Simulation summary

r²SCAN+D4 gives PI₃Cl₂ (space group Pmmn, #59) an atomic volume of 38.2 A^3/atom.

r2SCAN meta-GGA predicts that K2C2O5 (space group Pmc21) has an atomic volume of 14.1 A^3/atom.

r²SCANh gives BaSrO₂ (space group P4/mmm, #123) an atomic volume of 19.3 A^3/atom.

r²SCAN+U+rVV10 gives MoCl2 (space group C2/m) an atomic volume of 24.1 A^3/atom. When MoCl2 (Cmce) is measured, the volume is 24.79 Å³/atom (diffraction).

r²SCAN+rVV10 gives PbS₂O₇ (space group C2/c, #15) an atomic volume of 13.2 A^3/atom.

r2SCAN meta-GGA gives CuFeS₂ (space group P4̄2m, #111) an atomic volume of 18.4 A^3/atom. In experiments on CuFeS2 (I-42d), the volume is 18.22 Å³/atom (diffraction).

r²SCAN+U gives ScV₃O₅ (space group Cm, #8) an atomic volume of 10.6 A^3/atom.

r²SCAN+U predicts that cubic K₂CrF₆ (space group Fm3̄m, #225) has an atomic volume of 15.0 A^3/atom.

r2SCAN meta-GGA predicts that GdMg₃N₃ (space group P6₃/mmc, #194) has an atomic volume of 13.4 A^3/atom.

GGA-PBE predicts that KLi₂BP₂ (space group I4/mmm, #139) has an atomic volume of 20.7 A^3/atom.

r2SCAN meta-GGA predicts that Na₃Lu₅Au₂O₁₀ (space group R3̄m, #166) has an atomic volume of 14.0 A^3/atom.

r²SCAN+U gives CrO(OH) (space group Pnma) an atomic volume of 8.2 A^3/atom. In the lab, CrO(OH) (Pmn21) shows a volume of 7.82 Å³/atom (diffraction).

r2SCAN meta-GGA predicts that B20 RhSi (space group P2₁3, #198) has an atomic volume of 12.8 A^3/atom. In the lab, RhSi (P21/c) shows a volume of 13.04 Å³/atom (diffraction).

r2SCAN meta-GGA predicts that NaFeS₂ (space group R3, #146) has an atomic volume of 26.4 A^3/atom. In the lab, NaFeS2 (I222) shows a volume of 22.84 Å³/atom (diffraction).

r2SCAN meta-GGA predicts that K₂PdI₂Br₄ (space group Cm, #8) has an atomic volume of 33.2 A^3/atom.

r2SCAN meta-GGA predicts that YMgZn (space group P6̄2m, #189) has an atomic volume of 22.6 A^3/atom.

r²SCAN+rVV10 gives ilmenite-type CoTiO₃ an atomic volume of 10.1 A^3/atom. Measurements on it find a volume of 10.31 Å³/atom (diffraction).

r²SCAN+rVV10 gives HgCl₂ (space group Cmc2₁, #36) an atomic volume of 27.5 A^3/atom. Experimentally, HgCl2 (Pnma) has a volume of 27.37 Å³/atom (diffraction).

r²SCAN+U gives Cr5V3O16 (space group P1) an atomic volume of 9.8 A^3/atom.

r²SCAN+rVV10 gives Gd2In (space group P63/mmc) an atomic volume of 28.4 A^3/atom. In experiments on it, the volume is 28.57 Å³/atom (diffraction).

r²SCAN0 predicts that TlCaScF₆ (space group F4̄3m, #216) has an atomic volume of 17.2 A^3/atom.

r2SCAN meta-GGA gives Ruddlesden-Popper SrLa₂Al₂O₇ (space group I4/mmm, #139) an atomic volume of 12.1 A^3/atom.

r²SCAN+rVV10 gives LiGdCuBr₅ (space group I4̄, #82) an atomic volume of 27.7 A^3/atom.

GGA-PBE predicts that Pu₃Ru₂Hg (space group P4/mmm, #123) has an atomic volume of 21.6 A^3/atom.

r²SCAN+rVV10 gives BaAl₂TiO₆ (space group C2/m, #12) an atomic volume of 13.3 A^3/atom.

HSE06 hybrid DFT predicts that KAsF₆ (space group R3̄, #148) has an atomic volume of 18.8 A^3/atom. In experiments on KAsF6 (R-3m), the volume is 14.11 Å³/atom (diffraction).

r2SCAN meta-GGA predicts that KMnGaAs2 (space group I-4m2) has an atomic volume of 23.8 A^3/atom.

r2SCAN meta-GGA predicts that YMnNi₄ (space group F4̄3m, #216) has an atomic volume of 13.6 A^3/atom.

r2SCAN meta-GGA gives Fe₂TiS₄ (space group I4̄2m, #121) an atomic volume of 23.1 A^3/atom.

r²SCAN+rVV10 gives FeBrF₂ (space group P4/nmm, #129) an atomic volume of 19.2 A^3/atom.

r²SCAN+rVV10 gives Zn(OCN)₂ (space group C2/m, #12) an atomic volume of 11.9 A^3/atom.

r²SCAN+rVV10 gives Ba₂Lu₆S₁₁ (space group C2/m, #12) an atomic volume of 24.2 A^3/atom.